Benchmark for MnP-type FeP

Bulk modulus. Calculations give 170 GPa with DFT-r2SCAN. Measurements give 205 GPa (MnP-type orthorhombic, high-pressure diffraction).

Formation energy. Calculations give -0.62 eV/atom with PET-OMat-S (machine-learned potential), -0.633 eV/atom with DFT-PBE, -0.671 eV/atom with rev-vdW-DF2, -0.45 eV/atom with DFT-r2SCAN, -0.763 eV/atom with DFT-PBEsol, -0.634 eV/atom with MACE-MPA-0 (machine-learned potential) and -0.46 eV/atom with the RPA on formation and cohesion (on r2SCAN's orbitals). Measurements give -30 kcal/mol, or -0.65 eV/atom (formation enthalpy, 298 K), -28 kcal/mol, or -0.607 eV/atom (formation enthalpy, 298 K) and -29 kcal/mol, or -0.629 eV/atom (formation enthalpy, 298 K).

Density. Calculations give 6.36 g/cm³ with DFT-r2SCAN, 6.35 g/cm³ with DFT-PBE and 6.573 g/cm³ with DFT-PBEsol. In the lab it is 6.07 g/cm³ (MnP type, 298 K).

Volume. Calculations give 10.97 Å³/atom with DFT-PBEsol, 11.32 Å³/atom with PET-OMat-S (machine-learned potential), 10.75 Å³/atom with DFT (LDA), 11.26 Å³/atom with rev-vdW-DF2, 10.65 Å³/atom with MACE-MPA-0 (machine-learned potential), 11.34 Å³/atom with DFT-r2SCAN, 11.31 Å³/atom with SevenNet-l3i5 (machine-learned potential), 11.35 Å³/atom with DFT-PBE and 11.35 Å³/atom with CHGNet 0.3.0 (machine-learned potential). In the lab it is 11.80 Å³/atom (diffraction).